Computed values

formula, symmetry, case, theory, atomic volume [Å3/atom], experimental value
Ti5Pd2, I4/mmm, -, PET-OMat-S (machine-learned potential), 16.6, -
β-Tl, -, -, PET-OMat-S (machine-learned potential), 31.4, volume = 29.25 Å³/atom (diffraction)
Sc₄CuAuAg₆, I4mm, -, r2SCAN+rVV10+SOC, 17.8, -
Mo₂WSe₆, C2/m, -, r2SCAN+rVV10, 21.7, -
GeF₄, I-43m, at 2 GPa, r2SCAN+D3(BJ), 13.3, -
FeCo2Ge, P4/mmm, +1.6% biaxial strain in the (001) plane, PBEsol, 11.4, -
RuCu3Ni5, I-4m2, -, r2SCAN, 13.5, -
CuPt-ordered In₂AsSb, R3m, -, r2SCAN, 31.8, -
Ta2Zn2C, R-3m, -, r2SCAN+SOC, 14.5, -
MnAl, P4/mmm, -0.75% uniaxial strain along [001], PBEsol, 12.7, -
ZrPtSnSe₆, P3m1, -, rev-vdW-DF2, 24.0, -
LaPd₅Al₄, P4/mmm, -, PBEsol, 15.6, -